[DFT (r2SCAN)] Ta2NbN3 in P3, neutral Nb vacancy (6-fold site), 36-atom cell: density of states within about 0.4 eV of the Fermi energy = 0.191 states/eV per atom
[DFT (LDA)] rock-salt CaTe(110), 6.7 Å film: E_surf = 0.89 J/m²
[rev-vdW-DF2] hexagonal WMoS4 in P-6m2, #187, Mo-site In, 1 in 4: theoretical largest energy gap near the Fermi level = 0.504 eV, theoretical energy separation between the highest filled and lowest empty states = 0.000 eV; vs experiment: undoped WMoS4 (alloy, P63/mmc): band gap = 1.4 eV (photoluminescence at ambient conditions)
[GLLB-SC] monoclinic CdHgZnTe3(010) in Cm, #8, 4.6 Å film: theoretical E_gap = 2.84 eV